Crystal  Space group  Case  Method  Remark  Result  experimental value
ordered In1.5Ga0.5O3  #155  biaxial ε∥ = +2.25%, (10-10) plane  rSCAN  doubtful  hole mass (harmonic mean over directions) 1.488 m_e  -
AuAgPb3  #5  uniaxial strain ∥ [001]: -3%  PET-MAD-S 1.6 (machine-learned potential)  -  volume 27 Å³ per atom  -
K2TaNbO6  #160  under 4 GPa  PBEsol  doubtful  hole mass (harmonic mean over directions) 1.432 m_e  -
HoCo2S4  #125  -  PBE  -  formation energy -1.1 eV per atom  -
K2SeO  P63mc  +1.6% uniaxial strain along [0001], other dimensions held  LDA  -  calculated band gap 0.7 eV  -
Pb2ZrSnO6  #38  -  PBEsol  -  formation energy -2.0 eV per atom  -
hcp ruthenium  #194  (0001) in-plane biaxial strain of +2%, no out-of-plane cell relaxation  PBE  -  density of states within about 0.2 eV of the Fermi level 0.885 states/eV per atom; mean Fermi velocity 6.001 10⁵ m/s; energy relative to the unstrained cell 23.86 meV/atom; mean in-plane stress, positive in tension 13.22 GPa  -
Zr3Si3N8  #146  fixed Ge3Si3N8 cell  HSE06@PBE  -  calculated smallest direct gap 2.967 eV  -
Nb2Mo2S5Se3  P3m1  +2.4% biaxial strain in the (0001) plane  r²SCAN+D3(BJ)  -  volume 20 Å³ per atom  -
GeSb2Se4  -  sheet  r²SCAN  doubtful  electron affinity 4.7 eV  -
InAl3P2As2  #160  biaxial ε∥ = -2.25%, (0001) plane  PET-MAD-S 1.6 (machine-learned potential)  -  volume 22 Å³ per atom  -
fluorite-type cobalt disilicide  -  under 6 GPa  GFN1-xTB (tight binding)  -  volume 13 Å³ per atom  CoSi2 (Fm-3m) at ambient pressure: volume = 12.87 Å³/atom (diffraction)
PtNi2Fe3  #156  -  PBEsol  -  density 11.28 g/cm³; mean distance to the nearest neighbour 2.423 Å; lattice constant a 4.046 Å; lattice constant c 4.986 Å; mean distance from the Pt site to its 14 nearest neighbours 2.654 Å  -
WTe2 (tungsten ditelluride)  -  sheet  PBE  -  mean in-plane Young's modulus of the sheet 86.02 N/m  -
YBaCuFeO5  #99  -  LDA  -  spin polarisation near the Fermi level -25.92 %; largest spin moment on one atom 3.103 μB  -
Mg2PCl  #160  -  r²SCAN+D3(BJ)  -  volume 24 Å³ per atom  -
Ba3CdF8  #6  uniaxial strain ∥ [100]: +1.2%  HSE06@PBE  -  calculated band gap 6.9 eV  -
Y2NBr3  #72  -  PBEsol  -  formation energy -2.0 eV per atom  -
ordered Sn0.125Si0.875C  #8  -  optB88-vdW  doubtful: it includes the strain energy of another functional's geometry  formation energy -0.1 eV per atom  -
Mo (molybdenum)  #229  -  PBE  -  elastic constant C44 102.8 GPa  C44 = 110 GPa (bcc)
Sn4SSeTe6  Pm  -  rev-vdW-DF2  -  density of states within about 0.4 eV of the Fermi level 0.557 states/eV per atom  -
TiGeC2  #186  -  PET-OMat-S (machine-learned potential)  -  shear modulus (Hill average) 68.97 GPa; Young's modulus (Hill average) 180.4 GPa; elastic constant C11 283.8 GPa; elastic constant C12 104.4 GPa; elastic constant C13 86.19 GPa; elastic constant C33 289.3 GPa  -
Na6SnWO8  #3  biaxial ε∥ = +2.4%, (001) plane  PBEsol  -  lattice constant a 5.582 Å; lattice constant b 6.759 Å; lattice constant c 5.758 Å; density 4.626 g/cm³; mean distance to the nearest neighbour 2.100 Å; shortest distance from O to its first shell of neighbours 1.845 Å  -
Ge2OF5  #12  -  PBE  doubtful; without LO-TO splitting  highest zone-center phonon frequency 738 cm⁻¹  -
LiCuFBr  #156  -  optB88-vdW  doubtful: it relaxed to a cell whose proportions differ from the given one's by over 8%  lowest optical phonon at the zone centre (negative if imaginary) -148.6 cm⁻¹  -
NbWS4  P-6m2  +3% biaxial strain in the (0001) plane, other dimensions held  optB86b-vdW  -  calculated band gap 0.0 eV  -
LuSnPBr  #160  uniaxial strain ∥ [0001]: +0.75%  LDA  -  calculated band gap 0.0 eV  -
Ga2NP  #123  -  PET-MAD-S 1.6 (machine-learned potential)  -  formation energy 0.3 eV per atom  -
Si6O  #163  -  PBEsol  -  density 3.355 g/cm³; mean distance to the nearest neighbour 2.264 Å; lattice constant a 5.084 Å; lattice constant c 8.160 Å; mean distance from the Si site to its first shell of neighbours 2.264 Å  -
Ta3WMo3  #160  biaxial ε∥ = -0.75%, (0001) plane  PBEsol  doubtful: the k-mesh, or the interpolation on it, may be too coarse  density of states within about 0.2 eV of the Fermi level 0.471 states/eV per atom  -
cubic cesium antimonide  #225  uniaxial strain ∥ [110]: -3%  PET-OMat-S (machine-learned potential)  -  energy relative to the unstrained cell 0.404 meV/atom; uniaxial stress, positive in tension -0.211 GPa  -
ordered Ta0.5Nb0.5Co3  #187  biaxial ε∥ = +1.2%, (0001) plane  PBE  -  calculated band gap 0.0 eV  -